According to MACE-MPA-0 (machine-learned potential), NiP₂Si (space group Ima2) has a volume of 17 Å³ per atom.
According to PET-OMAD-S (machine-learned potential), BaPd₄Y (space group F4̄3m) has a volume of 19 Å³ per atom.
At the DFT-r2SCAN level, AgAu₇CuSn₃ (space group Imm2) (+1.2% [010] uniaxial strain) shows a volume of 19 Å³ per atom.
At the DFT-r2SCAN level, MoCu (space group Pnma) shows a volume of 14 Å³ per atom.
According to PET-MAD-S 1.6 (machine-learned potential), Cl₄Cs₃Rb (space group Im3̄m) has a volume of 34 Å³ per atom.
According to DFT-HSE06, Nb3MoN2 (space group P3m1) has a volume of 13 Å³ per atom.
According to r2SCAN+SOC, STi (space group P6₃/mmc) has a volume of 15 Å³ per atom. In experiments on it, the volume is 15.18 Å³/atom (diffraction).
According to DFT-PBEsol, Ti2TaMoC3 (space group P-1) (+1% biaxial strain in the (010) plane) has a volume of 12 Å³ per atom.
According to DFT-HSE06, AlCdMg₆ (space group P4/mmm) has a volume of 21 Å³ per atom.
At the DFT (LDA) level, F₂HLi (space group R3̄m) (under biaxial strain of +4.5% in the (112̄0) plane) shows a volume of 8 Å³ per atom.
At the MACE-MPA-0 (machine-learned potential) level, Al₂Ga₅P₅Sb₂ (space group R3m) shows a volume of 23 Å³ per atom.
According to DFT-r2SCAN, B₂CaS₄ (space group Cccm) has a volume of 18 Å³ per atom.
According to DFT-PBEsol, Pd3InSn2 (space group P-6m2) (at 3 GPa) has a volume of 20 Å³ per atom.
At the DFT-r2SCAN level, Cd₃Hg₂Te₆Zn (space group P3m1) (under biaxial strain of +0.8% in the (0001) plane) shows a volume of 35 Å³ per atom.
At the DFT-r2SCAN level, BAl6P6Sb (space group R3m) shows a volume of 20 Å³ per atom.
According to PET-OMat-S (machine-learned potential), CSi (space group P3m1) has a volume of 11 Å³ per atom. As measured, CSi (R3m) has a volume of 10.33 Å³/atom (diffraction).